Compound, Space group, Case, experimental value, Functional, Remark, Volume [Å³ per atom]
BaRh2Mg3, P6/mmm, -, -, DFT-HSE06, -, 22.0
trigonal Rb2Sn2PSb, P3m1, -, -, MACE-MPA-0 (machine-learned potential), -, 34.8
monoclinic KC2N2I, C2/m, -, -, DFT-r2SCAN, -, 25.2
W2RuCu, Cmmm, -, -, DFT-HSE06, -, 14.2
LaAuO2, R-3m, +0.5% biaxial strain in the (0001) plane, -, DFT-PBEsol, -, 19.0
CoNiB2, Amm2, at 12 GPa, -, DFT-PBEsol, -, 7.4
zinc-blende LuN, -, -, LuN (Fm-3m): volume 13.53 Å³/atom (diffraction), r2SCAN-L, -, 16.8
triclinic MgCdSe2, P1, -, -, SCAN+rVV10, -, 26.3
rhombohedral MgZn4O5, R-3m, -, -, DFT-r2SCAN, -, 9.6
Sn3GeS2Se6, P3m1, -, -, optPBE-vdW, -, 26.0
tetragonal Cu2InGaSe4, I-4, -, -, MS0, -, 23.1
orthorhombic HfTaNbMo3, Cmm2, -, -, PET-MAD-S 1.6 (machine-learned potential), -, 17.2
trigonal Ge3Si, P3m1, -, -, GFN1-xTB (tight binding), -, 23.6
orthorhombic InNbO4, Cmmm, -, InNbO4 (P2/c): volume 11.96 Å³/atom (diffraction), r2SCAN+D3(BJ), -, 12.3
tetragonal SbNbO4, I41/a, -, SbNbO4 (Pna21): volume 13.47 Å³/atom (diffraction), DFT-PBEsol, -, 12.5
wolframite-type ScTaO4, -, +1% axial strain in the [100] direction, -, DFT-r2SCAN, -, 11.7
Y2PdAg, Amm2, -, -, DFT-r2SCAN, -, 23.4
Al2BPAs2, P3m1, -, -, DFT-r2SCAN, -, 19.1
tetragonal LaLiOSe, P4/nmm, -, -, SevenNet-l3i5 (machine-learned potential), -, 19.2
hexagonal TiNbSnC, P63mc, -, -, DFT-r2SCAN, -, 15.3
rhombohedral Hf2InN, R-3m, -, -, AM05, -, 16.3
hexagonal Y2Co2Te, P-6m2, -, -, DFT-r2SCAN, doubtful, 22.4
orthorhombic CoNi5, Cmmm, -, -, DFT-r2SCAN, -, 10.6
Y4Au3Li, P4/mmm, +2.4% biaxial strain in the (001) plane, -, DFT (LDA), -, 22.8